Calculations on 3C-SiC in F-43m (at 7.5 GPa) with PW91 yield an atomic volume of 10.2 Å³/atom. As measured, SiC (F-43m) at ambient pressure has a volume of 10.35 Å³/atom (diffraction).